According to HSE06 hybrid DFT, C2 Ge3 Si6 Sn1 (Fmm2) has a V/N of 18.5 Å³ per atom.
According to rev-vdW-DF2, S1 Zr1 (P4/nmm) (under biaxial strain of +0.8% in the (110) plane) has a V/N of 18.1 Å³ per atom. As measured, unstrained S1 Zr1 (P4/nmm) has a volume of 19.88 Å³/atom (diffraction).
According to DFT (PBEsol), K1 Na1 Te1 (P-62m) has a V/N of 35.7 Å³ per atom. In the lab, K1 Na1 Te1 (Pnma) shows a volume of 33.78 Å³/atom (diffraction).
At the DFT (PBEsol) level, Ag2 Au1 Ca3 Pt3 Sr3 (C2) shows a V/N of 25.4 Å³ per atom.
At the r2SCAN+D3(BJ) level, B1 F1 Te1 (Amm2) shows a V/N of 24.1 Å³ per atom.
According to DFT (PBEsol), C1 Ge3 Pb3 Sn1 (P3m1) has a V/N of 27.2 Å³ per atom.
At the r2SCAN+rVV10 level, VMoSi2 (Pmm2) shows a V/N of 13.8 Å³ per atom.
According to DFT (PBEsol), Ge1 Nb2 Si7 W2 (P4mm) has a V/N of 14.1 Å³ per atom.
According to optB88-vdW, TiS2 (P21/c) has a V/N of 18.0 Å³ per atom. As measured, TiS2 (C2/m) has a volume of 39.12 Å³/atom (diffraction).
At the optB88-vdW level, Si1 Y2 (Cmcm) shows a V/N of 25.7 Å³ per atom.
At the HISS level, Mn3Pt (Pm-3m) (remark: doubtful) shows a V/N of 16.5 Å³ per atom.
At the HSE06 hybrid DFT level, Al7 Ir1 (Pmmm) shows a V/N of 15.2 Å³ per atom.
According to r2SCAN meta-GGA, Ge1 Mg1 S2 (R-3m) has a V/N of 18.9 Å³ per atom.
According to DFT (PBEsol), O5 Pb1 Sr1 Zr1 (P-1) has a V/N of 15.2 Å³ per atom.
At the MS0 level, V2Cr3 (I4/mmm) (+1% biaxial strain in the (110) plane) shows a V/N of 12.0 Å³ per atom.
At the HSE06+D3 level, Cd1 Cl6 Sr2 (P-31m) (pressure: 1.5 GPa) shows a V/N of 27.9 Å³ per atom.
At the PET-OMat-S (machine-learned potential) level, Cd5 S1 Te5 Zn1 (P3m1) shows a V/N of 33.4 Å³ per atom.
At the PET-OMat-S (machine-learned potential) level, Ni3In (P63/mmc) (+4.5% biaxial strain in the (11-20) plane) shows a V/N of 13.7 Å³ per atom.
According to DFT (PBEsol), CuYO2 (C2/m) has a V/N of 15.1 Å³ per atom.
According to DFT-LDA, S4 Se1 Zn5 (I-4) has a V/N of 19.3 Å³ per atom.
At the AM05 level, Ge1 Mo1 Nb1 Ti1 (P4mm) shows a V/N of 15.7 Å³ per atom.
According to rVV10, Al6GaP3As4 (R3m) has a V/N of 22.6 Å³ per atom.
According to r2SCAN meta-GGA, wurtzite BeO (under biaxial strain of -2% in the (10-10) plane) has a V/N of 6.7 Å³ per atom. Experiment gives unstrained BeO (P63mc) a volume of 6.90 Å³/atom (diffraction).
According to AM05, Be2PN3 (Cmc21) has a V/N of 7.8 Å³ per atom.
According to DFT (PBEsol), C2 Hf1 Nb1 Ta1 (Imm2) (under biaxial strain of +1% in the (001) plane) has a V/N of 13.7 Å³ per atom.
According to HSE06 hybrid DFT, Al3 In1 P2 Sb2 (Cm) (under biaxial strain of +1% in the (001) plane) has a V/N of 26.1 Å³ per atom.
At the PET-OMAD-S (machine-learned potential) level, Fe1 H6 Mg2 (Fm-3m) shows a V/N of 7.1 Å³ per atom. In experiments on Fe1 H6 Mg2 (Fm-3m), the volume is 7.38 Å³/atom (diffraction).
At the MACE-MPA-0 (machine-learned potential) level, As2 Cd1 Hg1 P2 Sr4 (Pm) shows a V/N of 30.7 Å³ per atom.
According to PET-OMAD-S+D3(BJ) (machine-learned potential), Cl4 Hg1 Na2 (Cmmm) has a V/N of 23.5 Å³ per atom.
At the DFT (PBEsol) level, N1 Nb1 O2 Sr1 (I4cm) (-0.5% strain applied along the [110] axis) shows a V/N of 13.0 Å³ per atom.
According to r2SCAN meta-GGA, MgZnS2 (R3m) has a V/N of 21.0 Å³ per atom.
At the PET-OMAD-S (machine-learned potential) level, B6 Mg1 Nb2 (P6/mmm) shows a V/N of 9.1 Å³ per atom.